DFT results

orthorhombic PrNiO₃ by r2SCAN+U → volume 11 Å³ per atom; vs expt.: volume = 11.09 Å³/atom (diffraction)
LaCuSnS3 (space group Cmcm) by DFT (PBEsol) → density 5.40 g/cm³
Rh₃Sb₄ (space group C2/m) by DFT (PBE) → volume 21 Å³ per atom
Li₃CuSe₂ (space group Ibam) by DFT (r2SCAN) → volume 19 Å³ per atom